PBEsol run on diamond cubic Si (111) surface (space group Fd3̄m, cubic), 12.6 Å layer with hydrogen surface passivation finished: ionisation energy = 4.73 eV
PBE run on SrCu2Sb2 (space group P4/nmm) finished: DOS within ~0.4 eV of EF = 0.282 states/eV per atom
PBE+D3(BJ) run on Na2LiSbO4 (space group P-6m2), (11-20) surface, 9.0 Å film (remark: doubtful: it includes the strain energy of another functional's geometry) finished: specific surface energy = 0.56 J m-2
revTPSS run on LaYO3 (space group Cm), neutral La vacancy, under +4.5% of biaxial strain in the (10-10) plane, 30-atom cell finished: net spin magnetic moment per cell = 3 μB, largest local magnetic moment (spin contribution) = 0.422 μB
LDA run on GeBiSbTe4 (space group P21/m), sheet, 1 layer (remark: doubtful: it includes the strain energy of another functional's geometry) finished: E_f = -0.10 eV per atom
PET-OMat-S+D3(BJ) (machine-learned potential) run on α-LiAlO2 (space group R-3m), Pb substituting for Al, under -0.75% of biaxial strain in the (0001) plane ({111} on the underlying cubic axes), 1 in 7 finished: substitution energy = 10.22 eV
HSE06@PBE run on Ga2AsP (space group Cm), (010) surface, 5.9 Å film finished: calculated lowest direct bandgap = 2.033 eV [experimental value: GaP0.5As0.5 (alloy, F-43m): smallest direct gap 2.04 eV (polycrystal, 1e+17 carriers per cm³, 300 K, electroreflectance)]
PW91+SOC run on Al₂Ge₂La (space group P3̄m1, trigonal) finished: calculated bandgap = 0.00 eV [experimental value: band gap 0 eV (a metal, no gap)]
r2SCAN run on Cu₂NiPt (space group Cm, monoclinic) (remark: doubtful) finished: net magnetic moment μ = 0.16 Bohr magnetons per atom
MACE-MPA-0 (machine-learned potential) run on Cu₆NiTi (space group Pmm2, orthorhombic) finished: mean atomic volume = 12.4 Å3/atom
PBEsol run on L10 AuCu (110) surface (space group P4/mmm, tetragonal), 8.0 Å thick film finished: DOS within ~0.2 eV of EF = 0.281 states/eV per atom
PBE+D3(BJ) run on α-cristobalite O₂Si (001) surface (space group P4₃2₁2, tetragonal), 5.3 Å thick film finished: calculated lowest direct bandgap = 3.288 eV [experimental value: bulk O2Si (P42/mnm): optical gap 8.75 eV (single crystal, 290 K, optical absorption threshold)]